Calculated properties

r2SCAN meta-GGA predicts that Al$_5$AsGaP$_5$ in P3m1 ((0001)-plane biaxial strain: -3.6%) has an atomic volume of 20 Å3/atom.

HSE03 predicts that Ge$_5$NbSiTi$_2$ in C2 (at p = 2 GPa) has an atomic volume of 15 Å3/atom.

r2SCAN meta-GGA gives Al$_2$GeNOSc in R$\bar{3}$m a heat of formation of -1.5 eV atom⁻¹.

r2SCAN meta-GGA gives Cu$_2$HgSSnTe$_3$ in Cm (uniaxial strain ε = +3% along [010]) an electronic density of states near the Fermi level (within about 0.2 eV) of 0.038 states/eV per atom, a strain energy of 4.361 meV/atom and an applied uniaxial stress (σ > 0 for tension) of 1.689 GPa.

HSEsol gives SrScPt2Ga2 in P-3m1 a K$_0$ of 89 GPa.

DFT (PBEsol) gives AsCd$_2$P$_3$PbSn in P1 an atomic volume of 27 Å3/atom.

DFT (PBEsol) gives FeIrZr$_2$ in P4/mmm a net magnetization of 0.2 μB/atom.

r2SCAN meta-GGA predicts that B$_6$NbV in Cm has an avg. NN distance at the Nb site (12 neighbors) of 2.359 Å.

rVV10 gives C$_8$H$_8$ClNO$_6$ in P$\bar{1}$ (at p = 6 GPa) (remark: doubtful) an orientationally averaged effective hole mass (harmonic average) of 2.948 m_0.

r²SCAN+rVV10 predicts that Ni$_2$Te$_6$V in C2/m has a length of lattice vector a of 12.45 Å, a lattice parameter b of 3.745 Å, a c-axis lattice parameter of 10.75 Å, a volumetric mass density of 6.840 g/cc, an avg. NN distance r$_{NN}$ of 2.574 Å and a ∠(a, c) of the conventional cell of 115.1 degrees.

PET-OMat-S (machine-learned potential) gives Si$_2$W in Pnma ((001)-plane biaxial strain: +0.8%) an atomic volume of 15 Å3/atom. As measured, unstrained Si2W (I4/mmm) has a volume of 13.48 Å³/atom (diffraction).

OFR2 predicts that CrN$_4$Ti$_2$Zr in R3m has a net magnetization of 0.3 μB/atom.

HISS predicts that MgCdSn2Sb4 in I-4 has an atomic volume of 34 Å3/atom.

rVV10 gives C$_7$H$_9$NO$_2$Se in P1 (remark: doubtful: the cell isn't fully relaxed) an atomic volume of 10 Å3/atom.

HSE06 hybrid DFT predicts that Al$_2$As$_3$In$_2$P in Cmm2 ((001)-plane biaxial strain: -3%) has a calculated direct gap E$_g$,dir of 1.691 eV, a strain energy of 15.46 meV/atom and a ⟨σ$_∥$⟩ (tension positive) of -3.425 GPa.

r²SCAN+rVV10 gives TiRh in P4/mmm (-1% biaxial strain in the (001) plane) an electronic density of states near the Fermi level (within about 0.2 eV) of 1.111 states/eV per atom, an average v$_F$ of 3.843 10⁵ m/s, a strain energy of 1.875 meV/atom and a ⟨σ$_∥$⟩ (tension positive) of -2.382 GPa.